At the r2SCAN level, Sc3ZnO (space group Pm-3m) shows a V/N of 16 Å3/atom.
According to r2SCAN, SrCaNCl (space group R3m) has a V/N of 21 Å3/atom.
According to r2SCAN, ThFe2 (space group Fd-3m) has a V/N of 17 Å3/atom. In experiments on ThFe2 (I4/mmm), the volume is 26.69 Å³/atom (diffraction).
According to rev-vdW-DF2, Cs4HgTeF4 (space group P3m1) has a V/N of 30 Å3/atom.
According to r2SCAN, Zr2O2TeS (space group P4mm) has a V/N of 18 Å3/atom.
At the r2SCAN level, YBiF6 (space group Amm2) shows a V/N of 13 Å3/atom.
At the r²SCAN+rVV10 level, HgPtS2 (space group C2/m) shows a V/N of 21 Å3/atom.
At the r2SCAN level, PdBi2 (space group I4/mmm) shows a V/N of 25 Å3/atom. When PdBi2 (I4/mmm) is measured, the volume is 24.46 Å³/atom (diffraction).
At the r²SCAN+rVV10 level, SrB2C2 (space group I4/mcm) shows a V/N of 12 Å3/atom.
At the PBEsol level, Pt3PbP (space group P4mm) shows a V/N of 18 Å3/atom.
According to r2SCAN, Rb4Cd5O7 (space group C2/c) has a V/N of 19 Å3/atom.
According to r2SCAN, CaBi2Br2 (space group P-3m1) has a V/N of 38 Å3/atom.
At the LDA level, BaAg2SnGe (space group I4mm) shows a V/N of 23 Å3/atom.
According to PBEsol, Sc3Sb (space group Pm-3m) has a V/N of 22 Å3/atom.
At the r²SCAN+rVV10 level, RbKNa (space group Imma) shows a V/N of 67 Å3/atom.
According to r²SCAN+D3, SbF3 (space group Pnma) has a V/N of 16 Å3/atom. When SbF3 (Ama2) is measured, the volume is 16.76 Å³/atom (diffraction).
According to r2SCAN, LiNbO3 (space group Pna21) has a V/N of 11 Å3/atom. Measurements on LiNbO3 (R3c) find a volume of 10.62 Å³/atom (293 K, diffraction).
At the r²SCAN+rVV10 level, CuIn4 (space group P4/mmm) shows a V/N of 23 Å3/atom.
At the r2SCAN level, AlSn2TaO8 (space group P2) shows a V/N of 11 Å3/atom.
At the r2SCAN level, TaIn5S2 (space group P-6m2) shows a V/N of 24 Å3/atom.
At the r2SCAN level, Rh4As (space group Cmmm) shows a V/N of 15 Å3/atom.
According to r2SCAN, MgRh3Al2 (space group P-3m1) has a V/N of 14 Å3/atom.
At the r²SCAN+rVV10 level, LiCaBi (space group Pnma) shows a V/N of 26 Å3/atom.
According to r2SCAN, Ca2RuH4 (space group I4/mmm) has a V/N of 13 Å3/atom.